Ga4NPAs2 (space group No. 115), Si_As center, 1 in 8 by r²SCAN -> unit-cell edge length a 3.755 Å, c 10.65 Å, average of the 4 shortest interatomic distances from the doping site 2.370 Å, volume change per atom -0.209 %
AlIn6Sb7 (space group No. 119) by r²SCAN -> unit-cell edge length a 4.599 Å, c 45.43 Å
NbTiC (space group No. 160) by r²SCAN -> unit-cell edge length a 6.138 Å, c 15.05 Å
InSe (space group Cm) by r2SCAN+D3(BJ) -> unit-cell edge length a 6.968 Å, cell parameter along the b axis 4.024 Å, c 8.749 Å, density ρ 5.443 g/cc, avg. NN distance rNN 2.644 Å, average bond length from In to its 4 closest atoms 2.680 Å; vs expt.: InSe (phase not stated): density 5.55 g/cm³
HgK2GeSe4 (space group No. 121), S_Se center, 1 in 16 by r²SCAN -> unit-cell edge length a 8.030 Å, c 6.911 Å, average of the 2 shortest interatomic distances from the doping site 2.450 Å, volume change per atom -0.628 %
Ti2CN (space group P-1) by r²SCAN -> unit-cell edge length a 3.026 Å, cell parameter along the b axis 5.240 Å, c 7.997 Å
Ag4Au, (10-11)-oriented slab, about 10 Å thick ({733} on the underlying cubic axes) by GGA-PBEsol -> unit-cell edge length a 2.858 Å, cell parameter along the b axis 23.67 Å, avg. NN distance rNN 2.804 Å, thickness between the outermost atoms 9.075 Å
ZrICl (space group C2/m) by HSE06+D3 -> unit-cell edge length a 15.17 Å, cell parameter along the b axis 3.548 Å, c 6.385 Å, density ρ 5.121 g/cc, avg. NN distance rNN 2.739 Å, conventional-cell β 106.8 degrees
Sn4PbTe5 (space group No. 12) by r²SCAN -> unit-cell edge length a 7.844 Å, cell parameter along the b axis 4.529 Å, c 18.68 Å
ordered CoGa0.25Al0.75 (space group No. 47) by r²SCAN -> unit-cell edge length a 2.832 Å, cell parameter along the b axis 3.996 Å, c 7.996 Å
Pt3Nb (space group No. 11), Mn_Pt center (site 3 of 4), 1 in 24 by GGA-PBEsol -> unit-cell edge length a 4.871 Å, cell parameter along the b axis 5.520 Å, c 9.295 Å, average of the 12 shortest interatomic distances from the doping site 2.774 Å, volume change per atom -0.255 %
stannite ZnCu2SiS4, Ga_Zn center, 1 in 4 by r²SCAN -> unit-cell edge length a 5.286 Å, c 10.37 Å, average of the 4 shortest interatomic distances from the doping site 2.439 Å, volume change per atom 1.209 %
MgNaSb (space group No. 129), Ag_Mg center, 1 in 16 by r²SCAN -> unit-cell edge length a 4.613 Å, c 7.668 Å, average of the 12 shortest interatomic distances from the doping site 3.204 Å, volume change per atom -0.802 %
RuI3 (space group No. 193), Mn_Ru center, 1 in 6 by r2SCAN+rVV10 -> unit-cell edge length a 6.935 Å, c 6.384 Å, average of the 6 shortest interatomic distances from the doping site 2.784 Å, volume change per atom 2.783 %
WOBr2I2 (space group No. 12), S_Br center, 16.7% S by r2SCAN+rVV10 -> unit-cell edge length a 13.27 Å, cell parameter along the b axis 3.740 Å, c 9.120 Å, mean separation between the doped site and its nearest neighbour (NN) 2.134 Å, volume change per atom -0.125 %
SiSe2 (space group No. 14), Rh_Si center (site 2 of 2), 1 in 8 by r2SCAN+D3(BJ) -> unit-cell edge length a 6.320 Å, cell parameter along the b axis 16.71 Å, c 6.207 Å, average of the 4 shortest interatomic distances from the doping site 2.406 Å, volume change per atom -1.516 %
PdAl2 (space group Fm-3m), Fe substituting for Al, 1 in 16 by GGA-PBEsol -> unit-cell edge length a 5.876 Å, average of the 4 shortest interatomic distances from the doping site 2.541 Å, volume change per atom -0.658 %
ordered In4.5Ga0.5Sn (space group No. 123) by r²SCAN -> unit-cell edge length a 4.932 Å, c 12.76 Å
Ga4Pd3IrCa2 (space group No. 21) by r²SCAN -> unit-cell edge length a 5.992 Å, cell parameter along the b axis 6.011 Å, c 10.31 Å
BiNi2LaAs (space group No. 129) by r²SCAN -> unit-cell edge length a 4.466 Å, c 9.805 Å, density ρ 9.176 g/cc, avg. NN distance rNN 2.645 Å, shortest nearest-neighbor distance 2.411 Å
EuRbS2 (space group No. 166), P_S center, 1 in 14 by GGA-PBEsol -> unit-cell edge length a 4.141 Å, c 22.56 Å, average of the 3 shortest interatomic distances from the doping site 2.847 Å, volume change per atom 0.625 %
monoclinic WZnO4, Fe_W center, 1 in 4 by r²SCAN -> unit-cell edge length a 4.628 Å, cell parameter along the b axis 5.637 Å, c 4.887 Å, average of the 6 shortest interatomic distances from the doping site 1.860 Å, volume change per atom -3.040 %
CsCl-type RuTa by r²SCAN -> unit-cell edge length a 3.159 Å, density ρ 14.86 g/cc, avg. NN distance rNN 2.736 Å, average bond length from Ta to its 8 closest atoms 2.736 Å; vs expt.: a = 3.187 Å (diffraction); RuTa (L1_0, P4/mmm): density 14.83 g/cm³
RuW2Se4 (space group No. 2), P_Se center (site 3 of 4), 1 in 16 by r²SCAN -> unit-cell edge length a 6.679 Å, cell parameter along the b axis 6.699 Å, c 6.806 Å, average of the 3 shortest interatomic distances from the doping site 2.415 Å, volume change per atom -0.476 %
AlMn2B2 (space group No. 127), Fe_Mn center, 1 in 12 by GGA-PBEsol -> unit-cell edge length a 5.551 Å, c 2.802 Å, average of the 6 shortest interatomic distances from the doping site 2.153 Å, volume change per atom 0.074 %
chalcopyrite AlAgS2 (space group No. 122), Rh_Al center, 1 in 8 by r²SCAN -> unit-cell edge length a 5.710 Å, c 10.43 Å, average of the 4 shortest interatomic distances from the doping site 2.312 Å, volume change per atom 0.094 %
wurtz-stannite CdCu2SiSe4, Bi_Si center, 1 in 4 by r²SCAN -> unit-cell edge length a 8.096 Å, cell parameter along the b axis 6.916 Å, c 6.647 Å, average of the 4 shortest interatomic distances from the doping site 2.737 Å, volume change per atom 3.801 %
LiTl2SbCl6 (space group C2/m), Ti substituting for Sb, 1 in 4 by HSE -> unit-cell edge length a 12.61 Å, cell parameter along the b axis 7.261 Å, c 7.331 Å, average of the 6 shortest interatomic distances from the doping site 2.439 Å, volume change per atom -1.805 %
Sn4SeTe3 (space group Cmmm), As substituting for Se, 1 in 4 by r²SCAN -> unit-cell edge length a 8.889 Å, cell parameter along the b axis 12.54 Å, c 4.403 Å, average of the 6 shortest interatomic distances from the doping site 2.948 Å, volume change per atom -0.976 %
Ru2CaCP (space group No. 63) by r²SCAN -> unit-cell edge length a 3.811 Å, cell parameter along the b axis 10.90 Å, c 7.078 Å, density ρ 6.444 g/cc, avg. NN distance rNN 2.119 Å, shortest nearest-neighbor distance 1.845 Å
stannite SnZnCu2Se4 by r²SCAN -> unit-cell edge length a 5.690 Å, c 11.42 Å; vs expt.: a = 5.688, c = 11.401 Å (powder XRD)
AgRhGeS4 (space group Imma), Sb substituting for S (next to 1 Ag, 1 Ge and 2 Rh), 1 in 16 by r²SCAN -> unit-cell edge length a 7.251 Å, cell parameter along the b axis 7.363 Å, c 10.14 Å, average of the 4 shortest interatomic distances from the doping site 2.610 Å, volume change per atom 2.725 %